Calculations on a (001)-oriented PtNi2F8 surface (C2/m) (12.5 Å film) with LDA+U (remark: not the ground state) yield a largest on-site spin moment of 1.790 μB.
With r2SCAN, we obtain for NiBaF4 (Cmc2_1) a largest on-site spin moment of 1.770 μB. As measured, it has an ordered moment of 1.96 μB (for Ni, 4.2 K, powder neutron diffraction).